We ran r2SCAN meta-GGA on an iridium-on-tin substitution (IrSn) in rock-salt SnSe [Fm-3m] (substituted fraction x = 1/16) and found that its lattice constant a is 5.967 Å, its mean distance from the doped site to its 6 nearest neighbours is 2.615 Å and its change in volume per atom is -2.718 %.
When Sr2AuZn5 [P21/m] is calculated with r2SCAN meta-GGA, the lattice constant a is 4.471 Å, the lattice constant b is 9.200 Å and the lattice constant c is 8.660 Å.
When a lithium-on-copper substitution (LiCu) (next to 3 Cu and 3 Si) in Ca2Cu4SiGe [P-3m1] (substituted fraction x = 1/16) is calculated with r2SCAN meta-GGA, the lattice constant a is 4.120 Å, the lattice constant c is 9.879 Å, the mean distance from the doped site to its 6 nearest neighbours is 2.523 Å and the change in volume per atom is 0.446 %.
When Rb2Cu2TiS4 [P42/mcm] is calculated with r2SCAN meta-GGA, the lattice constant a is 5.593 Å and the lattice constant c is 13.29 Å. Experimentally, Rb2Cu2TiS4 (P42/mcm) has a = 5.605, c = 13.154 Å (153 K, X-ray diffraction).
We ran r2SCAN meta-GGA on SrFe2P4 [I4/mmm] and found that its lattice constant a is 6.602 Å and its lattice constant c is 5.321 Å.
We ran r2SCAN meta-GGA on Co substituting for Fe in FeIr2Pt [I-4m2] (1 in 8) and found that its lattice constant a is 3.838 Å, its lattice constant c is 7.625 Å, its mean distance from the doped site to its 12 nearest neighbours is 2.708 Å and its change in volume per atom is -0.164 %.
We ran r2SCAN meta-GGA on CaRh2GaSi [P4/nmm] and found that its lattice constant a is 4.129 Å, its lattice constant c is 10.04 Å, its density is 6.670 g/cm³, its mean distance to the nearest neighbour is 2.551 Å and its shortest distance between two atoms is 2.364 Å.
We ran r2SCAN meta-GGA on MoBiO4 [Pnc2] and found that its lattice constant a is 5.193 Å, its lattice constant b is 5.450 Å and its lattice constant c is 5.583 Å.
We ran GGA-PBEsol on a sulfur-on-oxygen substitution (SO) (site 3 of 4) in Ge3PO4F3 [P1] (S doping level: 12.5%) and found that its lattice constant a is 4.709 Å, its lattice constant b is 7.041 Å, its lattice constant c is 7.023 Å, its mean distance from the doped site to its nearest neighbour is 2.042 Å and its change in volume per atom is 4.375 %.
We ran HSE06 hybrid DFT on a rubidium-on-cesium substitution (RbCs) in Cs2PtSSe [Imm2] (Rb doping level: 25%) and found that its lattice constant a is 3.749 Å, its lattice constant b is 10.51 Å, its lattice constant c is 7.702 Å, its mean distance from the doped site to its 17 nearest neighbours is 3.938 Å and its change in volume per atom is -2.004 %.
We ran r2SCAN meta-GGA on a tin-on-niobium substitution (SnNb) in Ba2LaNbO6 [C2/m] (Sn doping level: 25%) and found that its lattice constant a is 10.56 Å, its lattice constant b is 6.100 Å, its lattice constant c is 6.176 Å, its mean distance from the doped site to its 6 nearest neighbours is 2.071 Å and its change in volume per atom is 0.530 %.
When Mn substituting for Ge in Ti5Ge3 [P63/mcm] (1 in 12) is calculated with r2SCAN meta-GGA, the lattice constant a is 7.524 Å, the lattice constant c is 5.208 Å, the mean distance from the doped site to its 11 nearest neighbours is 2.672 Å and the change in volume per atom is -0.525 %.
We ran GGA-PBEsol on In substituting for Mg in MgLa5Sc2 [I4mm] (1 in 4) and found that its lattice constant a is 6.931 Å, its lattice constant c is 9.941 Å, its mean distance from the doped site to its 12 nearest neighbours is 3.408 Å and its change in volume per atom is -0.458 %.
We ran r2SCAN meta-GGA on Ti2S3 [R-3] and found that its lattice constant a is 5.948 Å and its lattice constant c is 17.32 Å.
We ran r2SCAN meta-GGA on Sc2Pt2In [P4/mbm] and found that its lattice constant a is 7.548 Å and its lattice constant c is 3.342 Å.
We ran r2SCAN meta-GGA on TiIr5 [Cmmm] and found that its lattice constant a is 3.839 Å, its lattice constant b is 11.61 Å and its lattice constant c is 3.845 Å.